Formula	Symmetry	System	Theory	Remark	Average volume per atom [Å3/atom]	measured
double perovskite barium manganese tungstate	-	-	MACE-MPA-0 (machine-learned potential)	not the ground state	14.6	-
CoNi3V2Si6	Fmm2	-	r²SCAN	-	13.1	-
LiIBr2	P6_3/mmc	-	r²SCAN	-	31.5	-
RhAl3S6	R-3	-	r²SCAN	-	17.5	-
Ti4Pt	R-3m	-	r2SCAN+SOC	-	16.0	-
P4Se3O4	Amm2	-	HSE03	doubtful: it relaxed to a cell whose proportions differ from the given one's by over 8%	23.0	-
Sn3Ge2Si3	P3m1	at 0.5 GPa	OFR2	-	25.4	-
tiemannite (mercuric selenide)	-	-	PBEsol+D3(BJ)	-	28.2	volume 28.07 Å³/atom (diffraction)
L12 CrPd3	-	-0.5% [001] uniaxial strain	r²SCAN	-	14.7	-
Hf5Cd	P4/mmm	+2% [100] uniaxial strain	r²SCAN	-	22.2	-
In2CF2	P-3m1	-	PBEsol	-	13.1	-
LaAuGa6	P4/mmm	at 10 GPa	r²SCAN	-	17.9	-
CoAuSn4	P4/mmm	-	LDA	-	21.2	-
copper indium diselenide	P-4m2	+3% isotropic strain within the (001) plane	PBEsol	-	24.6	unstrained CuInSe2 (I-42d): volume 24.26 Å³/atom (diffraction)
Ba4PI4Br	C2/m	-	r²SCAN	-	46.5	-
TaGe2	I4/mmm	-	r2SCAN+SOC	-	16.1	TaGe2 (P6222): volume 15.79 Å³/atom (diffraction)